First-principles data

formula; space group; system; lab value; method; cell volume per atom [Å3/atom]
MnP-type NiGe; -; -; volume 13.40 Å³/atom (diffraction); PET-OMat-S (machine-learned potential); 13.6
Ta4MoC5; R-3m; -1.5% biaxial strain in the (10-10) plane; -; DFT (PBEsol); 10.6
Ti2RhAl3; Pmm2, orthorhombic; -; -; DFT (PBEsol); 15.0
GaAlPAs; Pmm2, orthorhombic; -; -; GFN1-xTB (tight binding); 22.2
Ni; Fm-3m; -; volume 10.94 Å³/atom (diffraction); DFT (PBEsol); 10.4
NbSe2; R-3m; -; NbSe2 (P-6m2): volume 21.56 Å³/atom (diffraction); rev-vdW-DF2; 22.5
LiScSe2; Imma, orthorhombic; -; -; DFT (PBEsol); 19.8
KSr2AsCl2; P-6m2, hexagonal; -; -; DFT (PBEsol); 30.9
Pt2GeSi; Pmc21; +0.8% uniaxial strain along [100]; -; PET-MAD-S 1.6 (machine-learned potential); 15.8
CdZnS2; P-4m2, tetragonal; -; -; PW91; 23.0
HfVNb2N4; P2/m, monoclinic; -; -; DFT (LDA); 10.1
HfSiO4; F-43m, cubic; -; HfSiO4 (I41/amd): volume 10.73 Å³/atom (diffraction); RPBE; 23.8
Ga4Se3S; P3m1, trigonal; -; -; PBE+D3(BJ); 23.8
ZrSiO4; P-421m, tetragonal; -; ZrSiO4 (I41/amd): volume 10.94 Å³/atom (diffraction); DFT (LDA); 9.9
Y2LuScO6; P3m1, trigonal; ε_biax = -0.75% in the (0001) plane; -; DFT (PBE); 12.8
Cr2SeTe; P-6m2; -; -; DFT (PBE); 21.3
Ba2SrTi3O9; Cmmm, orthorhombic; ε_biax = -3% in the (001) plane; -; rigid-ion Morse (force field); 12.3
vacancy-ordered double perovskite Cs2TeCl6; Fm-3m; -; volume 31.69 Å³/atom (diffraction); DFT (r2SCAN); 32.8
YAlO3; R32, rhombohedral; pressurized to 8 GPa; YAlO3 (P63/mmc) at ambient pressure: volume 12.34 Å³/atom (diffraction); DFT (r2SCAN); 10.9
Au2In6Sn; P-3m1, trigonal; ε_biax = -1.2% in the (0001) plane; -; DFT (PBEsol); 25.0
Al3B5N8; P3m1, trigonal; -; -; r2SCAN+D3(BJ); 10.1
SrBaHf2O6; P4/mmm, tetragonal; -; -; DFT (PBEsol); 14.1
Ag; -; -; volume 17.05 Å³/atom (293 K, diffraction); revPBE+D3(BJ); 16.6
PbTi2SnO6; P4/mmm, tetragonal; -; -; DFT (PBEsol); 11.9